DFT results

Neutral antisite Sn on the Si sublattice (site 7 of 7) in Sn8Si7C [P1, #1] (32-atom supercell, elemental reference states) was studied in rSCAN (remark: doubtful: it includes the strain energy of another functional's geometry), where its formation energy equals 0.31 eV.
Substitutional Ni on the Si site (4-fold site) in Pt2Si3 [P63/mmc, #194] (site fraction 1/18) was studied in HSE06, where its density of states within about 0.4 eV of the Fermi level equals 0.243 states/eV per atom.
Te substituting for P (site 2 of 2) in KNaMg2P2 [P4mm] (1 in 8) was studied in HSE06 (remark: doubtful: the cells may be in different spin or electronic states, so their differences needn't come from the stated change), where its calculated widest gap near the Fermi level equals 1.862 eV.
Si2CGe(100) surface [C2, #5] (film 6.9 angstroms in thickness) was studied in LDA, where its electron affinity equals 4.65 eV.
Neutral H in an interstitial position in ZrSb [Cmcm, #63] (in the antimony-rich limit, using a cell of 36 atoms) was studied in PBEsol, where its formation energy equals -1.15 eV.
Within mBEEF, AlRh2Ta(100) surface [I4/mmm, #139] (film 6.1 angstroms in thickness) is found to have a density of states within about 0.2 eV of the Fermi level of 0.825 states/eV per atom.
Within PBEsol, substitutional Ga on the Al site (next to 6 Al and 4 Ni) in Al7Ni5Ca [C2, #5] (site fraction 1/14) is found to have a density of states within about 0.4 eV of the Fermi level of 0.481 states/eV per atom.
Within HSE06, rhombohedral CoLaO3 is found to have a calculated band gap of 2.63 eV. As measured, it has a band gap of 0.3 eV (at an unstated temperature, by optical conductivity).
Within rVV10, a 2D form of In2Te3 [P1, #1] (layer count 2) is found to have a mean distance to the nearest neighbour of 2.865 Å, a height between the outermost atoms of 17.58 Å and a mean spacing of the layers of 10.29 Å.
Within vdW-DF-cx, substitutional Sn on the Ga site in GaPd5Y [P4/mmm, #123] (site fraction 1/4) is found to have a density of states within about 0.4 eV of the Fermi level of 0.335 states/eV per atom.
Substitutional Cs on the Ba site in BiAgBa [P63/mmc, #194] (site fraction 1/8) was studied in HSE06, where its calculated gap between filled and empty levels equals 0.000 eV.
Within HISS, eta-carbide-type Ni2Ti4O is found to have a largest spin moment on one atom of 0.619 μB.